Nb5Ga4 (P63/mcm): calculated and measured properties

Lattice constant c
- calculated, r2SCAN meta-GGA: 5.437 Å
- expt.: 5.411 Å (Ga4Ti5 type)

Lattice constant a
- calculated, r2SCAN meta-GGA: 7.958 Å
- expt.: 7.962 Å (diffraction)

Volume
- calculated, r2SCAN meta-GGA: 16.57 Å³/atom
- calculated, DFT (PBE): 16.8 Å³/atom
- calculated, DFT-LDA: 15.85 Å³/atom
- expt.: 16.60 Å³/atom (diffraction)